DFT results

At the DFT (PBEsol) level, the (001) face of titanium dioxide (TiO₂) (space group Pnma) (9.0 Å thick) shows an ionization potential (IP) of 6.6 eV. In experiments on TiO2 (P42/mnm), the ionisation energy is 7.36 eV (single crystal, (001) face, photoelectron spectroscopy).
At the DFT (PBE) level, Bi₂Mg₂Ca(11-20) (space group P-3m1) (9.6 Å thick) shows an ionization potential (IP) of 4.1 eV.
At the DFT (PBEsol) level, TaInS₂Se₂(001) (space group P2₁/c) (9.5 Å thick) shows an ionization potential (IP) of 4.7 eV.
According to HSE06 hybrid DFT, the (11-20) surface of Sn2SSe (space group R-3m) (4.1 Å film) has an ionization potential (IP) of 5.2 eV.
According to r2SCAN meta-GGA, a slab cut parallel to the (110) plane of CdZnO₂ (approx. thickness: 9 Å, orientation: {100} (parent cubic basis), substitution: Sr for outermost Cd) has an ionization potential (IP) of 2.5 eV.
At the DFT-LDA level, Zn₅S₂Te₃(11-20) (space group R3m) (8.2 Å thick) shows an ionization potential (IP) of 5.5 eV.
According to DFT (PBE), AlIn₃P₄(010) (space group Cm) (4.1 Å thick) has an ionization potential (IP) of 5.6 eV.
According to revPBE, the (100) surface of Ga5AsSb4 (space group I-4m2) (8.7 Å film) has an ionization potential (IP) of 4.4 eV.
According to rVV10, a 2D form of ZrHf₂S₂Se₄ (space group Cm) (2L) has an ionization potential (IP) of 5.8 eV.
According to DFT (PBE), ZnMgO₂(010) (space group C2/m) (7.5 Å thick) has an ionization potential (IP) of 4.8 eV.
According to PBEsol+D3(BJ), the (11-20) surface of In2PSb (space group R3m) (6.6 Å film) has an ionization potential (IP) of 4.8 eV.
At the DFT (PBE) level, beta-tin nitride(0001) (space group P6₃/m) (3.4 Å thick) shows an ionization potential (IP) of 6.3 eV. Measurements on Sn3N4 (Fd-3m) find an ionisation energy of 5.9 eV (film).